First-principles data

TcIn32As7P24 (P1)
functional: r2SCAN+rVV10
remark: the magnetic order is undecided
largest atomic moment: 1.67 μB
magnetisation: 0.00 T
lead of parallel spins over the best other order: -1 meV per magnetic atom

Ba4GaGe3 (Pmm2)
functional: r²SCAN
remark: the magnetic order is undecided
largest atomic moment: 0.08 μB
magnetisation: 0.02 T
size of the spin polarisation at Fermi level: 33 %

Na7Ti16O32 (Pm)
functional: r²SCAN
remark: the magnetic order is undecided
largest atomic moment: 0.35 μB
magnetisation: 0.14 T
size of the spin polarisation at Fermi level: 100 %
lead of parallel spins over the best other order: 1 meV per magnetic atom

Sc6Ga2N (Fm-3m)
functional: r²SCAN
remark: the magnetic order is undecided
largest atomic moment: 0.08 μB
magnetisation: 0.08 T
size of the spin polarisation at Fermi level: 4 %
lead of parallel spins over the best other order: 1 meV per magnetic atom

Ti3VO8 (C222)
functional: r2SCAN+U
remark: the magnetic order is undecided
largest atomic moment: 0.78 μB
magnetisation: 0.08 T
lead of parallel spins over the best other order: 0.0 meV per magnetic atom

Sc32CrSb31 (Im-3m)
functional: r²SCAN
largest atomic moment: 4.10 μB
magnetisation: 0.11 T
size of the spin polarisation at Fermi level: 49 %

nickel gallate (Imma)
functional: r2SCAN+U
largest atomic moment: 1.69 μB
magnetisation: 0.00 T
lead of parallel spins over the best other order: -6 meV per magnetic atom

Sm2Co2Cl (R-3m)
functional: r²SCAN
remark: 4f moments left out; the magnetic order is undecided
largest atomic moment: 1.63 μB
magnetisation: 0.00 T
size of the spin polarisation at Fermi level: 0.00 %
lead of parallel spins over the best other order: -3 meV per magnetic atom

CrCoAs (P-62m)
functional: r²SCAN
largest atomic moment: 3.13 μB
magnetisation: 1.25 T
size of the spin polarisation at Fermi level: 44 %
lead of parallel spins over the best other order: 33 meV per magnetic atom

Cs3Ag2F6 (C2/c)
functional: r2SCAN+rVV10
remark: the magnetic order is undecided
largest atomic moment: 0.55 μB
magnetisation: 0.05 T
lead of parallel spins over the best other order: 0.0 meV per magnetic atom

Pb23CrSn8Te32 (Cm)
functional: r2SCAN+rVV10
largest atomic moment: 3.91 μB
magnetisation: 0.02 T
size of the spin polarisation at Fermi level: 95 %
lead of parallel spins over the best other order: 21 meV per magnetic atom

Ca26NiO27 (Fm-3m)
functional: r²SCAN
remark: the magnetic order is undecided
largest atomic moment: 1.66 μB
magnetisation: 0.03 T
lead of parallel spins over the best other order: 0.0 meV per magnetic atom

Sr3Cu2Fe2O5Se2 (I4/mmm)
functional: r²SCAN
largest atomic moment: 3.59 μB
magnetisation: 0.00 T
lead of parallel spins over the best other order: -367 meV per magnetic atom
experimental value: ordered moment = 3.6 μB (for Fe, 2 K, neutron powder diffraction)

Cu3V2O8 (P-1)
functional: HSE06
remark: the magnetic order is undecided
largest atomic moment: 0.75 μB
magnetisation: 0.00 T

Mn7AuN2 (P4/mmm)
functional: r²SCAN
largest atomic moment: 4.23 μB
magnetisation: 1.54 T
size of the spin polarisation at Fermi level: 19 %
lead of parallel spins over the best other order: -129 meV per magnetic atom

MoZn16Sn15Sb16As16 (P1)
functional: r2SCAN+rVV10
remark: the magnetic order is undecided
largest atomic moment: 1.34 μB
magnetisation: 0.01 T
lead of parallel spins over the best other order: -1 meV per magnetic atom